Simulation summary

| crystal | space group | case | theory | remark | result | lab value |
|---|---|---|---|---|---|---|
| CrB-type NbB | Cmcm | - | MN15-L | - | density of states within about 0.2 eV of the Fermi level 0.233 states/eV per atom; mean Fermi velocity 6.119 10⁵ m/s | - |
| CuGa2AsS2 | I-4m2 | - | PET-MAD-S 1.6 (machine-learned potential) | without LO-TO splitting | highest zone-center phonon frequency 334 cm⁻¹ | - |
| Hf₂Co₆C | Fm-3m | NSP calculation | HLE17 | - | density of states within about 0.2 eV of the Fermi level 1.055 states/eV per atom | - |
| Fr2PtF6 | Fm-3m | - | HSE06 | - | volume 22.6 Å³ per atom | - |
| Ni₃Co₄Al | P4/mmm | - | MACE-MPA-0 (machine-learned potential) | - | elastic constant C44 122.0 GPa; Poisson's ratio (Hill average) 0.301; longitudinal speed of sound in a polycrystal 6.131 km/s; transverse speed of sound in a polycrystal 3.269 km/s; elastic Debye temperature 486.1 K | - |
| Pb3MgS4 | P4/mmm | - | SCAN0 | - | theoretical smallest direct gap 1.697 eV | - |
| Rb3SbTe4 | I-43m | - | BEEF-vdW | - | hole mass (harmonic mean over directions) 1.238 m_e; elastic constant C11 18.80 GPa; elastic constant C12 4.29 GPa; elastic constant C44 0.28 GPa | - |
| α-perfluoromethane | - | at 2 GPa | HSE06+D3 | - | longest distance from F to its first shell of neighbours 1.324 Å; change in volume -15.47 % | - |
| carbon dioxide (CO₂) | Pa-3 | at 0.5 GPa | HSE06+D3 | - | volume 14.5 Å³ per atom | CO2 (Pa-3) at ambient pressure: volume = 14.82 Å³/atom (150 K, diffraction) |
| MgCd2Sn2S5 | R-3m | - | mBEEF | - | theoretical smallest direct gap 1.032 eV | - |
| CdHg₄S₅ | I-4 | - | PBEsol | without LO-TO splitting | highest zone-center phonon frequency 283 cm⁻¹ | - |
| Al₄GaAs₅ | I-4 | - | PET-MAD-S 1.6 (machine-learned potential) | - | elastic Debye temperature 367.3 K | - |